[DFT (PBE)] anti-CdI2-type Ag2F: lowest zone-center optical phonon frequency (negative if imaginary) = 77.38 cm^-1
[DFT (PBEsol)] YScN2 (C2/m, monoclinic): cell length a = 10.95 angstrom, lattice parameter b = 3.303 angstrom, lattice parameter c = 5.738 angstrom, theoretical density = 5.264 g/cm3, mean NN distance = 2.283 angstrom, β (conventional cell) = 100.1 °
[DFT (PBE)] Ti4TeO3 (P-6m2, hexagonal): volume per atom = 12 A^3/atom
[DFT (PBE)] CsCl-type YZn: DOS within ~0.2 eV of EF = 1.151 states/eV per atom, mean Fermi speed = 2.995 10⁵ m/s, arithmetic mean of the Voigt and Reuss shear moduli = 32.31 GPa, Young's modulus (Voigt–Reuss–Hill average) = 82.08 GPa, C11 = 88.83 GPa, C12 = 44.89 GPa; vs experiment: C11 = 94 GPa, C12 = 46.5 GPa (single crystal, single-crystal measurement)
[AM05] SiC (P3m1, trigonal): calculated VBM–CBM gap = 1.6 eV; vs experiment: SiC (8H, P63mc): band gap = 2.86 eV (indirect, exciton gap)
[SevenNet-0+D3(BJ) (machine-learned potential)] ordered Cd0.2Hg0.8Te (I-4m2, tetragonal): compression modulus = 40 GPa
[DFT-LDA] LiMn2Te4 (Fd-3m, cubic): calculated VBM–CBM gap = 0.0 eV
[SCAN] MoSSe, freestanding sheet, strained +3% along both in-plane axes: ionisation energy = 5.7 eV
[DFT (PBEsol)] IrMo2Al (P4/mmm, tetragonal): theoretical density = 11.58 g/cm3, mean NN distance = 2.742 angstrom, cell length a = 2.755 angstrom, lattice parameter c = 7.767 angstrom, average distance from the Mo site to its 12 nearest neighbors = 2.752 angstrom
[DFT (PBEsol)] ordered Sc0.375Al0.625N (Cm, monoclinic): formation energy = -1.5 eV/atom
[rigid-ion Morse (force field)] TiSi2O6 (C2, monoclinic): volume per atom = 14 A^3/atom
[DFT-LDA] In2SiF6 (Fm-3m, cubic): volume per atom = 15 A^3/atom
[r2SCAN meta-GGA] CuSn (P4/mmm): DOS within ~0.2 eV of EF = 0.362 states/eV per atom
[DFT (PBE)] NbHf3O8 (P2/m, monoclinic), under uniaxial strain of +2% in the [010] direction: E(ε) − E(0) = 4.953 meV/atom, applied uniaxial stress (σ > 0 for tension) = 6.387 GPa
[PET-OMat-S (machine-learned potential)] AlGaNP (Pm), +2.25% shear strain between [001] and [100]: lowest zone-center optical phonon frequency (negative if imaginary) = 57.30 cm^-1
[DFT (PBEsol)] ZrNb3N4 (R-3m), at 2 GPa (remark: doubtful): DOS within ~0.2 eV of EF = 0.454 states/eV per atom
[optB88-vdW] ZrPtS4 (C2/m, monoclinic), (100)-plane biaxial strain: -1.5%: volume per atom = 21 A^3/atom
[r2SCAN+D4] Bi2O3 (Fd-3m): volume per atom = 17 A^3/atom; vs experiment: Bi2O3 (P-421c): volume = 16.91 Å³/atom (diffraction)
[DFT (PBEsol)] Ta2WMo2 (I4mm, tetragonal): DOS within ~0.2 eV of EF = 0.501 states/eV per atom
[MACE-MPA-0 (machine-learned potential)] CuBe2As2 (P-3m1, trigonal): formation energy = 0.1 eV/atom
[r2SCAN meta-GGA] diamond (C), (001)-plane biaxial strain: -1.5%: lowest zone-center optical phonon frequency (negative if imaginary) = 1350 cm^-1, average ε∞ = 5.738, orientationally averaged refractive index in the long-wavelength limit = 2.395, birefringence (ne − no) = 0.043; vs experiment: unstrained C (diamond, Fd-3m): electronic permittivity = 5.66 (square of refractive index), refractive index = 2.4173 (298 K, type I); unstrained C (graphite, P63/mmc): size of the birefringence = 0.5 (single crystal)
[DFT (PBE)] HfNbTi2O8 (Pmmm, orthorhombic): volume per atom = 12 A^3/atom
[DFT (PBE)] HfSi4C5 (I-4m2, tetragonal): orientationally averaged effective hole mass (harmonic average) = 0.690 m₀
[rev-vdW-DF2] PbGe2SnTe5 (P3m1, trigonal), under 1 GPa (remark: doubtful): lattice parameter c = 17.00 angstrom
[DFT (PBE)] TiNb3Cu6Al2 (P-3m1), on the lattice of TiNb3Ru6Al2: DOS within ~0.4 eV of EF = 0.768 states/eV per atom
[DFT (PBEsol)] Fe3Rh4In (Pmmm, orthorhombic): Fermi-level density of states = 0.997 states/eV per atom, spin polarization P close to the Fermi level = -78.99 %, largest atomic spin magnetic moment = 3.164 Bohr magnetons
[DFT (PBEsol)] AlN, under uniaxial strain of +1% in the [11-20] direction: average transverse strain = -0.261 %
[PET-MAD-S 1.6 (machine-learned potential)] Ni2Ge (P63/mmc, hexagonal): volume per atom = 11 A^3/atom
[DFT (PBEsol)] MnSi (P63/mmc, hexagonal): DOS within ~0.2 eV of EF = 0.825 states/eV per atom, mean Fermi speed = 3.331 10⁵ m/s, spin polarization P close to the Fermi level = -27.27 %, largest atomic spin magnetic moment = 2.442 Bohr magnetons; vs experiment: MnSi (cubic B20, P213): ordered moment = 0.4 μB (for Mn, 0 K)
[DFT (PBEsol)] ordered Al0.5In0.5N (P3m1, trigonal), same cell size and shape as AlGaN2: compression modulus = 308 GPa
[PET-OMat-S (machine-learned potential)] Ba2MnNiO6 (P4/mmm, tetragonal), under uniaxial strain of -1% in the [110] direction: volume per atom = 13 A^3/atom
[r2SCAN meta-GGA] delafossite PtCoO2, [11-20] axis strained by -4.5%, remaining dimensions unchanged: mean NN distance = 1.898 angstrom, smallest first-neighbour distance of platinum = 1.989 angstrom, maximum first-shell bond length around platinum = 1.989 angstrom